Calculated properties

Formula & Symmetry & System & expt. & Method & Remark & Result \\
\hline
BaAg₂MoS₄ & I222 & - & - & r2SCAN meta-GGA & not the ground state & net moment 0.25 μB per atom \\
BeMg₃S₂Se₂ & R3m & - & - & SG4 & - & mean electronic relative permittivity 4.809; long-wavelength refractive index (mean over directions) 2.193; birefringence (extraordinary less ordinary index) -0.034 \\
SrYAl₄ & I-4m2 & - & - & SevenNet-0 (machine-learned potential) & without LO-TO splitting & top optical phonon 362 cm⁻¹ \\
Al₂AsSb & I-42d & - & - & DFT (PBEsol) & doubtful & mean electronic relative permittivity 10.95; long-wavelength refractive index (mean over directions) 3.309 \\
HfTa₂AlC₄ & Pmmm & - & - & DFT (PBEsol) & - & computed band gap 0.00 eV \\
LiCu₃ & Pm-3m & under +3.6% shear between [110] and [001] & - & HSE06 hybrid DFT & - & lowest optical phonon at the zone centre (negative if imaginary) 154.9 cm⁻¹ \\
BaSr₂Tl₃S₃Cl₃ & Cm & - & - & sX-LDA & - & computed band gap 2.97 eV \\
La₂CaSnO₆ & R-3 & - & - & r2SCAN meta-GGA & - & energy of formation -3.14 eV per atom \\
Be₃Zn₃S₅Se & P3m1 & +1% isotropic strain within the (0001) plane & - & B1WC & - & computed band gap 3.18 eV \\
Ti2PtPdGa2 & P-6m2 & - & - & r2SCAN meta-GGA & - & energy of formation -0.79 eV per atom \\
AlPd₂Cu & Fm-3m & - & - & DFT (PBEsol) & without LO-TO splitting & top optical phonon 272 cm⁻¹ \\
CoAl₅ & I4/mcm & - & - & SevenNet-l3i5 (machine-learned potential) & - & lowest optical phonon at the zone centre (negative if imaginary) 104.4 cm⁻¹ \\
AlB2-type manganese diboride & P6/mmm & - & ordered moment 2.6 μB (powder, for Mn, neutron diffraction) & HISS & - & density of states within about 0.4 eV of the Fermi level 0.085 states/eV per atom; largest spin moment on one atom 3.879 μB \\
CaSe2 & I4/mcm & - & - & HSE06 hybrid DFT & - & lattice constant a 6.254 Å; lattice constant c 7.540 Å; density 4.460 g/cm³; mean distance to the nearest neighbour 2.614 Å \\
potassium metagallate (KGaO₂) & P-3m1 & - & - & DFT (PBEsol) & - & shear modulus (Hill average) 58.51 GPa; Young's modulus (Hill average) 150.2 GPa; elastic constant C11 233.6 GPa; elastic constant C12 84.70 GPa; elastic constant C13 31.45 GPa \\
NaCd2AlSe3S & Cm & - & - & r2SCAN0 & - & volume 26.4 Å³ per atom \\